First-principles data

NiPt2 in I4/mmm by r²SCAN → bulk modulus 247 GPa
Hf2ZnN in Cmcm by r²SCAN → bulk modulus 164 GPa
Mg7Pt2Au2 in Imm2 by r²SCAN → bulk modulus 77 GPa
BiGe2Te4 in C2/m by r2SCAN+rVV10 → bulk modulus 40 GPa
monoclinic Tl$_3$CO$_3$F in P2$_1$ by r2SCAN+rVV10 → bulk modulus 32 GPa
Y3HfIr4 in P4/mmm by r²SCAN → bulk modulus 155 GPa
Sc4Ag3In in R-3m by r²SCAN → bulk modulus 85 GPa
LiAlGeSe4 in I-4 by r2SCAN+rVV10 → bulk modulus 32 GPa
rhombohedral Au$_6$Cu$_7$ in R$\bar{3}$m by r²SCAN → bulk modulus 150 GPa
WC-type NbN by r2SCAN+rVV10 → bulk modulus 338 GPa [experimental value: NbN (hexagonal epsilon, P63/mmc): bulk modulus 373 GPa (ceramic, 300 K, ultrasonic measurements)]
tetragonal GaCaN in P4/nmm by PBEsol → bulk modulus 85 GPa
monoclinic In$_{10}$Si$_2$O$_{19}$ in Pm by r²SCAN → bulk modulus 88 GPa
orthorhombic VLaSb$_3$ in Pbcm by r2SCAN+rVV10 → bulk modulus 71 GPa
perovskite GaGdO$_3$ by r2SCAN+rVV10 → bulk modulus 202 GPa
Re2C in P63/mmc by r²SCAN → bulk modulus 425 GPa [experimental value: bulk modulus 375 GPa (single crystal, single-crystal XRD under compression)]
Sc3CoRu2 in Cmmm by r²SCAN → bulk modulus 130 GPa
Na2MgSiO4 in Pc by r²SCAN → bulk modulus 80 GPa
orthorhombic Cd$_2$HgTeSe$_2$ in Cmc2$_1$ by r2SCAN+rVV10 → bulk modulus 50 GPa
rhombohedral Sb$_2$SiTe$_4$ in R3m by r2SCAN+rVV10 → bulk modulus 33 GPa
trigonal Zr$_2$HfN$_3$ in P$\bar{3}$m1 by PBEsol → bulk modulus 274 GPa
monoclinic Hf$_3$Sc$_2$N$_5$ in C2/m by r²SCAN → bulk modulus 253 GPa
Ti3CuGa2 in Cmmm by r²SCAN → bulk modulus 126 GPa
rock-salt ThC in Fm-3m by r²SCAN → bulk modulus 139 GPa [experimental value: bulk modulus 109 GPa]
tetragonal Hf$_3$Te$_2$ in I4/mmm by r2SCAN+D4 → bulk modulus 50 GPa
scheelite WCaO$_4$ by r²SCAN → bulk modulus 84 GPa [experimental value: bulk modulus 76.5 GPa (scheelite, single crystal, 298 K, adiabatic)]
marcasite-type NiSe$_2$ by r²SCAN → bulk modulus 78 GPa
Os5Pt in C2/m by r²SCAN → bulk modulus 393 GPa
SrHf2N3 in P-3m1 by r²SCAN → bulk modulus 196 GPa
Mg3Ti9O20 in Cm by PBEsol → bulk modulus 174 GPa
rhombohedral VSc$_{17}$B$_{36}$ in R$\bar{3}$m by r²SCAN → bulk modulus 198 GPa
Pt5GaP in P4/mmm by r²SCAN → bulk modulus 237 GPa
TiTc2 in I4/mmm by r²SCAN → bulk modulus 248 GPa